Computed values

According to MACE-MPA-0 (machine-learned potential), orthorhombic tridymite (SiO2) [C2221] (-1% biaxial strain in the (001) plane) has a volume of 15.5 A^3/atom. Experiment gives unstrained SiO2 (C2221) a volume of 15.08 Å³/atom (diffraction).
According to PET-OMat-S (machine-learned potential), Ge<sub>3</sub>Si<sub>5</sub>C<sub>5</sub>Sn<sub>3</sub> [R3m] (+4.5% (0001) biaxial strain) has a volume of 17.8 A^3/atom.
According to SevenNet-l3i5 (machine-learned potential), Cs2RbCl3 [I4/mmm] has a min. optical phonon freq. at Γ (imag. as negative) of 19.70 cm^-1.
At the DFT (PBE) level, Heusler FeRu<sub>2</sub>Si (remark: without LO-TO splitting) shows a maximum zone-center phonon frequency (no LO-TO splitting) of 290 cm^-1.
At the PET-OMAD-S (machine-learned potential) level, SnHfLaNaO<sub>6</sub> [I-4] (+1.6% uniaxial deformation along [110]) shows a volume of 13.2 A^3/atom.
According to DFT-LDA, alpha-GeTe [R3m] (+0.75% (0001) biaxial strain) has a volume of 25.5 A^3/atom. In experiments on unstrained GeTe (Fm-3m), the volume is 27.16 Å³/atom (diffraction).
At the HSE06@PBE level, Mg4CdZnAs4 [Pm] shows a calculated energy band gap of 1.10 eV.
At the DFT (PBEsol) level, ZnHgS2 [R-3m] shows a D(E) averaged from about 0.2 eV below to about 0.2 eV above E<sub>F</sub> of 0.308 states/eV per atom and an average band velocity magnitude at E<sub>F</sub> of 4.602 10⁵ m/s.
According to DFT (PBEsol), SnHf<sub>3</sub>O<sub>8</sub> [Pmm2] has a calculated minimum vertical band gap of 2.805 eV.
According to DFT (PBE), Co<sub>4</sub>WTa [F-43m] (collinear AFM, moments changing sign from one (001) plane to the next) (remark: doubtful) has a total magnetic moment per atom of 0.00 μB/atom.
According to DFT (PBE), Ga<sub>3</sub>In<sub>3</sub>P<sub>5</sub>As [P3m1] has a ΔH<sub>f</sub> of -0.28 eV atom⁻¹.
At the DFT (PBE) level, Zr<sub>2</sub>TiHfO<sub>8</sub> [I-42m] (+1.5% (110) biaxial strain) shows a static k value of 38.8.
At the DFT (PBEsol) level, stannite SnCdCu<sub>2</sub>Se<sub>4</sub> [I-42m] (remark: without LO-TO splitting) shows a maximum zone-center phonon frequency (no LO-TO splitting) of 224 cm^-1.
According to r2SCAN meta-GGA, ordered Cr<sub>2</sub>S<sub>1.5</sub>Se<sub>1.5</sub> [R3] (-0.8% uniaxial deformation along [0001]) has a volume of 18.5 A^3/atom.
At the GFN1-xTB (tight binding) level, In<sub>3</sub>P<sub>2</sub>As [P3m1] (-2% (0001) biaxial strain) shows an elastic strain energy of 7.580 meV atom⁻¹ and a mean in-plane normal stress in the tension-positive convention of -2.282 GPa.
According to DFT (PBEsol), Zn<sub>2</sub>CuO<sub>3</sub> [Cm] has a ΔH<sub>f</sub> of -1.11 eV atom⁻¹.
At the PET-OMAD-S+D3(BJ) (machine-learned potential) level, scheelite HfGeO<sub>4</sub> (+1.5% (001) biaxial strain) shows an elastic strain energy of 6.794 meV atom⁻¹ and a mean in-plane normal stress in the tension-positive convention of 7.075 GPa.
At the Stillinger-Weber (force field) level, ordered HgSe<sub>0.4</sub>Te<sub>0.6</sub> [R3m] shows a C44 of 14.20 GPa, a VRH Poisson's ratio of 0.345, a speed of sound (longitudinal, polycrystalline) of 2.856 km/s, a speed of sound (shear waves, polycrystal) of 1.388 km/s and a Debye temperature from elastic constants of 147.2 K.
At the PW91 level, V<sub>2</sub>TiNbO<sub>8</sub> [Imm2] (remark: doubtful: it includes the strain energy of another functional's geometry) shows a ΔH<sub>f</sub> of -2.67 eV atom⁻¹.
At the HSE06 hybrid DFT level, TlScS<sub>2</sub> [P6<sub>3</sub>/mmc] (+1.8% [0001]/[1-100] shear strain) shows a calculated energy band gap of 1.44 eV. When unstrained TlScS2 (P63/mmc) is measured, the band gap is 1.51 eV (optical).
At the r2SCAN meta-GGA level, Ni2SeTe [P-4m2] (remark: doubtful: it includes the strain energy of another functional's geometry) shows a ΔH<sub>f</sub> of -0.15 eV atom⁻¹.
According to r2SCAN meta-GGA, SnMo<sub>2</sub>TiS<sub>8</sub> [C2/m] (+0.75% uniaxial deformation along [100]) has a D(E) averaged from about 0.4 eV below to about 0.4 eV above E<sub>F</sub> of 0.454 states/eV per atom.
According to LDA (VWN), TaWTiC<sub>3</sub> [P3m1] has a D(E) averaged from about 0.2 eV below to about 0.2 eV above E<sub>F</sub> of 0.347 states/eV per atom.
According to DFT (PBEsol), Sn<sub>2</sub>Al<sub>2</sub>FeMn [P-4m2] has an a of 4.078 Å, a lattice parameter c of 5.984 Å, a crystallographic density D<sub>x</sub> of 6.710 g/cm³, a mean NN distance of 2.576 Å, a shortest Sn nearest-neighbour distance of 2.689 Å and a distance from tin to the furthest atom in its first coordination sphere of 3.232 Å.
According to PET-OMat-S (machine-learned potential), NbVO<sub>4</sub> [Cmmm] (+3% uniaxial deformation along [010]) has a volume of 11.9 A^3/atom.
At the DFT (PBEsol) level, NbRbNCl [P-6m2] shows a volume of 17.2 A^3/atom.
According to vdW-DF-C09, MnTiO3 [R3c] has a maximum local spin moment of 4.099 μB. Measurements on it find an ordered moment of 3.9 μB (for Mn, at 2 K, by neutron diffraction).
According to DFT-LDA, RuVN<sub>2</sub> [P-6] (remark: doubtful: it includes the strain energy of another functional's geometry) has a ΔH<sub>f</sub> of -0.79 eV atom⁻¹.
At the GW (G0W0@PBE) level, Hf<sub>2</sub>CaPbO<sub>6</sub> [P4/mmm] (pressurized to 3 GPa) shows a calculated minimum vertical band gap of 4.035 eV.
According to DFT (PBE), BaNiOSe [Cmcm] has a volume of 20.3 A^3/atom.
At the optB88-vdW level, ZrTe2 [P-3m1] (+2% biaxial strain in the (0001) plane) shows a volume of 31.7 A^3/atom.
According to SevenNet-l3i5 (machine-learned potential), GaIn<sub>2</sub>Sb<sub>3</sub> [P3m1] has a C44 of 12.11 GPa, a VRH Poisson's ratio of 0.325, an empirically estimated Vickers hardness of 2.074 GPa, a speed of sound (longitudinal, polycrystalline) of 3.152 km/s, a speed of sound (shear waves, polycrystal) of 1.604 km/s and a Debye temperature from elastic constants of 164.5 K.